vdW-DF2 gives aurostibite (AuSb2) a volume of 29.8 Å³/atom. When AuSb2 (Pa-3) is measured, the volume is 24.60 Å³/atom (diffraction).
PBE gives Zn3As2 in P4_2/nmc a volume of 21.1 Å³/atom. As measured, it has a volume of 20.33 Å³/atom (diffraction).
LDA gives SrLaAuSi3 in Amm2 a calculated band gap of 0.00 eV.
AM05 predicts that Mn3Co2PtGe6 in Cmmm (remark: doubtful: it includes the strain energy of another functional's geometry) has a formation energy of -0.21 eV/atom.
PBE gives CSi3 in P3m1 (-2.4% uniaxial strain along [0001]) (remark: doubtful) an energy relative to the unstrained cell of 7.179 meV/atom.
PBEsol predicts that Ru2CoNiSi8 in P4mm (at 6 GPa) has a density of states within about 0.4 eV of the Fermi level of 0.390 states/eV per atom.
r²SCAN predicts that MoMnO4 in Cmmm has a net magnetic moment of 0.72 μB/atom.
PBE gives Mg2SnSiP4 in C2 a hole mass (harmonic mean over directions) of 0.339 m_e.
PBEsol gives CuW in P4/mmm a volume of 13.6 Å³/atom.
PBEsol predicts that TaMoCN in P3m1 (+2.4% shear strain between [0001] and [1-100]) has a density of states within about 0.2 eV of the Fermi level of 0.259 states/eV per atom, a mean Fermi velocity of 3.645 10⁵ m/s, an energy relative to the unstrained cell of 5.116 meV/atom and a shear stress of 6.531 GPa.
PBE gives Hf2ZrTiO8 in Pmm2 (+1% biaxial strain in the (001) plane) a hole mass (harmonic mean over directions) of 2.721 m_e, an energy relative to the unstrained cell of 1.168 meV/atom and a mean in-plane stress, positive in tension of 0.981 GPa.
optB88-vdW gives HfVH3 in Cmcm (remark: doubtful: it includes the strain energy of another functional's geometry) a formation energy of -0.24 eV/atom.
r²SCAN predicts that KYPt2Bi2 in Pmm2 has a density of states within about 0.2 eV of the Fermi level of 0.268 states/eV per atom.
MACE-MPA-0 (machine-learned potential) gives SrMnBi2 in I-4m2 (+1.5% uniaxial strain along [110]) an energy relative to the unstrained cell of 0.963 meV/atom and a uniaxial stress, positive in tension of 0.672 GPa.
PBEsol predicts that a 2D slab of KBiCl4 has a calculated smallest direct gap of 2.856 eV.
PBE gives MnAuSi in Cm a formation energy of -0.02 eV/atom.
PBEsol predicts that TiMoN2 in P-3m1 has a density of states within about 0.4 eV of the Fermi level of 0.396 states/eV per atom.
HSE06@PBE predicts that AlB4N5 in Cm (at 4 GPa) has a calculated band gap of 3.37 eV.
r²SCAN+rVV10 predicts that Pb2BiNbO6 in Pmm2 (remark: doubtful) has a hole mass (harmonic mean over directions) of 1.433 m_e.
PBEsol gives Al3P2As in P3m1 (-0.8% biaxial strain in the (0001) plane) a lattice constant a of 3.886 Å, a lattice constant c of 9.640 Å, a density of 2.869 g/cm³, a mean distance to the nearest neighbour of 2.377 Å, a shortest distance from P to its first shell of neighbours of 2.368 Å and a longest distance from P to its first shell of neighbours of 2.375 Å.
MACE-MPA-0 (machine-learned potential) predicts that Sb3Al3P5As in Pmm2 has a volume of 25.0 Å³/atom.
PBEsol gives a 2D slab of VWSe4 (+2% biaxial strain in its plane) a net magnetic moment of 0.00 μB/atom.
LDA gives ScTaO4 in P-4m2 (at 8 GPa) a lattice constant a of 3.432 Å, a lattice constant c of 4.993 Å, a density of 8.185 g/cm³, a shortest distance from Sc to its first shell of neighbours of 2.032 Å, a longest distance from Sc to its first shell of neighbours of 2.032 Å and a change in volume of -3.384 %.
r²SCAN gives stannite-type Cu2ZnSnSe4 a lattice constant a of 5.690 Å, a lattice constant c of 11.42 Å, a density of 5.632 g/cm³, a mean distance to the nearest neighbour of 2.439 Å, a shortest distance from Zn to its first shell of neighbours of 2.473 Å and a longest distance from Zn to its first shell of neighbours of 2.473 Å. As measured, it has a = 5.696, c = 11.385 Å and a density of 5.67 g/cm³ (stannite, 298 K).